Computed values

crystal & space group & case & theory & remark & result & measured \\
\hline
half-Heusler ZrNiSn & F-43m & - & r2SCAN & - & ΔE$_f$ -0.75 eV atom⁻¹ & - \\
Ag2Al2SeS3 & C2 & (001) surface & r2SCAN & - & γ$_{surf}$ 0.48 J m⁻² & - \\
Ga$_2$Ni$_3$Tm & P6/mmm & - & r2SCAN & - & crystal density 9.33 g cm⁻³; formation energy with respect to competing phases 10 meV/atom; density of states at the Fermi energy 0.44 per eV per atom & - \\
lenaite (silver iron sulfide) & - & - & r2SCAN & - & average volume per atom 20.8 A^3/atom & volume 20.04 Å³/atom (diffraction) \\
ordered Hf$_{0.75}$Zr$_{0.25}$C & Pm$\bar{3}$m & - & r2SCAN & - & ΔE$_f$ -1.07 eV atom⁻¹ & - \\
MoW$_2$Nb & Immm & - & r2SCAN & - & net spin moment 0.00 μB per atom & - \\
Ba$_5$Si$_8$O$_{21}$ & C2/c & potassium incorporated on the barium sublattice (KBa) & r²SCAN, against HSE06's band edges & - & acceptor level above the VBM 1.77 eV; deepest defect transition level, from the nearer of the VBM and CBM 1.77 eV & - \\
Al$_3$Ca$_2$Ge & R$\bar{3}$m & - & r2SCAN & - & crystal density 3.13 g cm⁻³; formation energy with respect to competing phases 53 meV/atom; atomization energy per atom 3.55 eV atom⁻¹; density of states at the Fermi energy 0.38 per eV per atom & - \\
In$_6$Ba$_4$O$_{13}$ & Iba2 & - & HSEsol & - & calculated VBM–CBM gap 1.68 eV & - \\
wurtzite mercuric telluride & P6$_3$mc & - & HSE06+D3 & - & average volume per atom 33.5 A^3/atom & HgTe (F-43m): volume 33.50 Å³/atom (diffraction) \\
La$_2$SI$_2$ & R$\bar{3}$m & - & r²SCAN+rVV10 & - & ΔE$_f$ -2.02 eV atom⁻¹ & - \\
Pd$_2$LaP$_2$ & I4/mmm & - & r2SCAN & - & calculated VBM–CBM gap 0.00 eV & - \\
AgAsO$_3$ & C2/c & neutral oxygen vacancy (VO), O-rich & r2SCAN & - & energy of formation 1.28 eV & - \\
OsSn$_7$Ga$_{16}$O$_{32}$(011) & Cm & - & r2SCAN & - & γ$_{surf}$ 0.88 J m⁻² & - \\
Sn$_3$Zr$_5$S(0001) & P6$_3$/mcm & - & r2SCAN & - & γ$_{surf}$ 1.51 J m⁻² & - \\
FeCo$_2$Se$_4$ & C2/m & - & r²SCAN+rVV10 & - & ΔE$_f$ -0.32 eV atom⁻¹ & - \\
HgLiI$_3$(010) & Cmc2$_1$ & - & r²SCAN+rVV10 & - & γ$_{surf}$ 0.10 J m⁻² & - \\
ZnY$_6$Ge$_2$S$_{14}$ & P3 & - & r2SCAN & - & compression modulus 64 GPa & - \\
Ba2ZnAs2 & Ibam & - & the study of doping limits (r²SCAN+rVV10, against HSE06's band edges) & - & n-type pinning energy below the CBM 0.187 eV; E$_F$ − E$_V$ at the p-type doping limit -0.34 eV & - \\
AlSiTe3 & P-31m & - & r2SCAN & - & average volume per atom 30.6 A^3/atom & - \\
Y$_3$Ca & P$\bar{6}$m2 & - & r2SCAN & the magnetic order is undecided & largest atom-resolved magnetic moment 0.34 μ_B; magnetic polarization J 0.02 T; unsigned degree of spin polarisation at E$_F$ 20 %; energy of the lowest non-ferromagnetic order relative to the ferromagnetic state -8 meV per magnetic atom & - \\
CdCu$_2$GeTeSe$_3$ & Cm & - & HSE06 & - & calculated minimum direct energy gap 0.81 eV; crystal density 5.69 g cm⁻³; formation energy with respect to competing phases 11 meV/atom & - \\
VNbO$_5$ & Pnma & - & r2SCAN & - & ΔE$_f$ -2.72 eV atom⁻¹ & - \\
Zn$_2$IrY & Cmcm & - & r2SCAN & - & ΔE$_f$ -0.56 eV atom⁻¹ & - \\